formula & symmetry & method & result & expt. \\
\hline
CsCoO2 & Pnma & r2SCAN+U & largest atomic moment 2.71 μB; magnetisation 0.00 T; lead of parallel spins over the best other order -356 meV per magnetic atom & CsCoO2 (Cmce): ordered moment = 2.628 μB (for Co, 300 K, neutron powder diffraction) \\
CeB4C2 & I4/mmm & r2SCAN meta-GGA & largest atomic moment 0.45 μB; magnetisation 0.00 T; size of the spin polarisation at Fermi level 0.0 %; lead of parallel spins over the best other order -7 meV per magnetic atom & - \\
ordered MnTe0.5Se0.5 & R3m & r2SCAN meta-GGA & largest atomic moment 4.31 μB; magnetisation 0.00 T; lead of parallel spins over the best other order -120 meV per magnetic atom & - \\
Na2NiAlO4 & P-1 & r2SCAN+U & largest atomic moment 1.01 μB; magnetisation 0.00 T; lead of parallel spins over the best other order -3 meV per magnetic atom & - \\
Heusler Fe2MnGe & - & r2SCAN meta-GGA & largest atomic moment 2.97 μB; magnetisation 0.00 T; size of the spin polarisation at Fermi level 0.0 %; lead of parallel spins over the best other order -109 meV per magnetic atom & Fe2MnGe (alloy, P63/mmc): saturation moment per atom = 1.275 μB (10 K, SQUID magnetometry up to 5 T) \\
NiIr5Si2 & Fmm2 & r2SCAN meta-GGA & largest atomic moment 0.59 μB; magnetisation 0.13 T; size of the spin polarisation at Fermi level 25 %; lead of parallel spins over the best other order 11.6 meV per magnetic atom & - \\
Ba3FeOsO7 & I4mm & r2SCAN+U & largest atomic moment 3.84 μB; magnetisation 0.00 T; lead of parallel spins over the best other order -158.7 meV per magnetic atom & - \\
1T-NbTe2 & P-3m1 & r2SCAN+rVV10 & largest atomic moment 0.27 μB; magnetisation 0.00 T; size of the spin polarisation at Fermi level 0.0 %; lead of parallel spins over the best other order -1 meV per magnetic atom & - \\